According to PBE, Pb2SnSSe2 (space group Immm) has an arithmetic mean of the Voigt and Reuss shear moduli of 29.11 GPa, a Hill-averaged Young's modulus of 72.76 GPa, a Voigt-Reuss-Hill Poisson ratio ν_VRH of 0.250, a polycrystalline longitudinal elastic wave velocity vl of 3.538 km/s, an aggregate shear-wave velocity VS of 2.043 km/s and an elastic Debye temperature θD of 220.6 K.
According to PET-OMAD-S (machine-learned potential), orthorhombic As1 Bi1 Nb1 Ta1 (space group #44) has a heat of formation of -0.1 eV per atom.
According to PBE, cubic C1 Sn7 (space group #215) (-4.5% isotropic strain within the (001) plane) has a lowest optical phonon frequency at Γ (imaginary shown as negative) of 26.65 cm-1.
At the SevenNet-l3i5 (machine-learned potential) level, Mn2AlB2 MAB phase shows a V/N of 9 Å^3/atom. Experiment gives Mn2AlB2 (Cmmm) a volume of 9.35 Å³/atom (diffraction).
At the PET-MAD-S 1.6 (machine-learned potential) level, trigonal Cu1 In1 S2 (space group #156) (in the unit cell of CuInSe2) (remark: without LO-TO splitting) shows a highest phonon wavenumber at q = 0 (without LO–TO splitting) of 315 cm-1. Measurements on unstrained Cu1 In1 S2 (I-42d) find a highest zone-centre phonon of 328 cm⁻¹ (infrared spectroscopy).
At the PBE level, trigonal Ca1 O4 Zn3 (space group #156) shows a V/N of 14 Å^3/atom.
According to PBE, monoclinic C1 Hf3 N5 Zr3 (space group #8) has an a-axis lattice constant of 12.27 Å, a b of 3.189 Å, a unit-cell edge length c of 7.793 Å, a density ρ of 10.22 g/cm³, an average nearest-neighbor distance ⟨dNN⟩ of 2.276 Å and an angle between the a and c axes of the conventional cell of 108.1 deg.
At the HSE06 level, monoclinic ordered Sb2S1.5Se1.5 (space group #11) (+0.5% isotropic strain within the (001) plane) shows a calculated direct gap Eg,dir of 1.532 eV. As measured, Sb2S1.5Se1.5 (alloy, Pnma) has a band gap of 1.33 eV (nanostructure, optical absorption).